Simulation summary

crystal & functional & ΔHf [eV atom⁻¹] & experimental value \\
\hline
hafnon (HfO4Si) & r²SCAN0 & -3.53 & formation enthalpy -2050 kJ/mol (powder, 298 K, drop solution calorimetry) \\